First-principles data

Q: What does r2SCAN give for trigonal Cd6SeSTe4 [P3, no. 143]?
A: The volume is 32.4 Å³ per atom.

Task: estimate the MACE-MPA-0 (machine-learned potential) result for orthorhombic Zr2GeSiTe8 [Pmmm, no. 47].
Answer: lowest optical phonon at the zone centre (negative if imaginary) -51.15 cm⁻¹

Task: estimate the PBE+D3(BJ) result for AsSb3STe5 [R3m].
Answer: hole mass (harmonic mean over directions) 0.147 m_e

Task: estimate the LDA result for rhombohedral AgAu2Sb [R-3m, no. 166] (pressure: 4.5 GPa).
Answer: density of states within about 0.2 eV of the Fermi level 0.401 states/eV per atom

Experiment gives unstrained AlN (P63mc) a volume of 10.43 Å³/atom (diffraction).
Task: estimate the PBE result for wurtzite AlN (-2% isotropic strain within the (0001) plane).
Answer: volume 10.4 Å³ per atom

Task: estimate the LAK result for rhombohedral TlBiSe2 [R-3m, no. 166] (pressure: 3 GPa).
Answer: hole mass (harmonic mean over directions) 0.202 m_e

Q: What does PBEsol give for CsBiF4 [R-3m]?
A: The volume is 19.5 Å³ per atom.

Task: estimate the PBE0@PBE result for hexagonal YAlO3.
Answer: calculated smallest direct gap 6.477 eV